Calculated properties

Formula	Symmetry	System	experiment	Functional	Remark	Result
PtAl4	R-3m, #166	in the NiAl4 lattice	-	PET-OMat-S (machine-learned potential)	without LO-TO splitting	highest zone-center phonon 405 cm⁻¹
PdAuIn2	P-3m1, #164	-	-	PET-OMat-S (machine-learned potential)	-	lowest optical phonon at the zone centre (negative if imaginary) 77.69 cm⁻¹
HgInAsSe	Cm, #8	-	-	HSE06	-	calculated band gap 0.3 eV
MgSiP2O8	C2/m, #12	-	-	r²SCAN	-	calculated band gap 5.8 eV
NbWMoC3	Amm2, #38	-	-	MS-B86bl	-	density of states within about 0.2 eV of the Fermi level 0.490 states/eV per atom
ZrSe2S6	C2/m	-	-	rVV10	-	formation energy -0.4 eV per atom
Sn2WMoSe8	P3m1, #156	-	-	LDA	-	density of states within about 0.4 eV of the Fermi level 0.257 states/eV per atom
ferroelectric LiTaO3	R3c	+1.6% biaxial strain in the (10-10) plane	unstrained LiTaO3 (R3c): band gap 4.8 eV (powder, UV-vis diffuse reflectance)	r²SCAN	-	calculated band gap 4.2 eV
ZrRu4Zn2Ge	P4/mmm, #123	-	-	PBEsol	-	phonon-limited resistivity at 300 K 23 μΩ cm
Gd3ScO	Pm-3m	-2.4% biaxial strain in the (001) plane	-	HISS	not the ground state	volume 24 Å³ per atom
Bi2ScO4F	C2/m, #12	in the Bi2TlO4F lattice	-	r²SCAN	-	mean distance to the nearest neighbour 2.284 Å; mean distance from the Sc site to its 6 nearest neighbours 2.213 Å
In2Al2P3As	R3m	+3% biaxial strain in the (0001) plane	-	PBEsol	-	calculated smallest direct gap 0.751 eV
Cs2ZnF5	P4/mmm, #123	-	-	LDA	-	volume 19 Å³ per atom
chalcopyrite BeSiN2	-	at p = 5 GPa	-	DSH	-	calculated band gap 5.7 eV
AuInS2	R-3m, #166	under uniaxial strain of +2% in the [0001] direction, other dimensions fixed	-	r²SCAN	-	mean distance to the nearest neighbour 2.397 Å; shortest distance from In to its first shell of neighbours 2.650 Å; longest distance from In to its first shell of neighbours 2.650 Å
Hf2PtAl3	Cmmm, #65	in the Ti2PtAl3 lattice	-	HSE06	without LO-TO splitting	highest zone-center phonon 373 cm⁻¹
BaCdOSe	P6_3mc, #186	-	-	PBEsol+D3	-	formation energy -1.8 eV per atom
TiTaAl4	Amm2	-	-	PBEsol	without LO-TO splitting	highest zone-center phonon 369 cm⁻¹
RuSbAs	Pmn21	-	-	r²SCAN	doubtful	hole mass (harmonic mean over directions) 0.533 m_e
LiNbO3-type MgTiO3	R3c, #161	-1% uniaxial deformation along [0001]	unstrained MgTiO3 (geikielite, R-3): band gap 3.7 eV	HLE17	-	calculated smallest direct gap 3.495 eV
K2Al2P2S	C2/m, #12	-	-	PET-OMat-S (machine-learned potential)	-	volume 25 Å³ per atom
Cs5AgI4	I4/mmm	-	-	DSH	-	calculated band gap 2.9 eV
MoPt	P4/mmm, #123	-	-	r²SCAN+rVV10	-	density of states within about 0.2 eV of the Fermi level 0.784 states/eV per atom; mean Fermi velocity 4.801 10⁵ m/s; Drude plasma energy (mean over directions) 6.783 eV; Drude plasma energy (in the basal plane) 7.177 eV; Drude plasma energy (along c) 5.915 eV; resistivity times mean free path, ρλ (mean over directions) 6.932 10⁻¹⁶ Ω m²
RbSiH2	C2, #5	+2% biaxial strain parallel to (100)	-	r²SCAN	-	volume 25 Å³ per atom
PtIr2Cu3	P-6m2, #187	+2.25% biaxial strain parallel to (0001)	-	r²SCAN+SOC	doubtful	energy relative to the unstrained cell 19.53 meV/atom
rhombohedral Sb	R-3m, #166	-3% biaxial strain parallel to (10-10)	unstrained Sb (R-3m): highest zone-centre phonon 150.8 cm⁻¹ (single crystal, 290 K, femtosecond pump-probe reflectivity)	HSE06	without LO-TO splitting	highest zone-center phonon 166 cm⁻¹
ZnB2O4	Cccm, #66	-	-	SevenNet-l3i5 (machine-learned potential)	-	formation energy -1.9 eV per atom
Y4AgGa	P4/mmm, #123	-	-	r²SCAN	-	resistivity times mean free path, ρλ (along c) 30.84 10⁻¹⁶ Ω m²
K3Ag3BiP	R3m, #160	-	-	LDA	doubtful: it includes the strain energy of another functional's geometry	energy of mixing from K3Ag3Bi2 and K3Ag3P2 in the R-3m structure 15.74 meV/atom
RuGa2	Fddd, #70	at p = 1.5 GPa	-	PBEsol	-	lowest optical phonon at the zone centre (negative if imaginary) 78.97 cm⁻¹
ScLiSSe	R3m	-	-	LAK	-	calculated band gap 2.1 eV
Zr2AlB6	R-3m, #166	-	-	LDA	-	density of states within about 0.4 eV of the Fermi level 0.162 states/eV per atom; energy of mixing from ZrB2 and AlB2 in the P6/mmm structure 59.21 meV/atom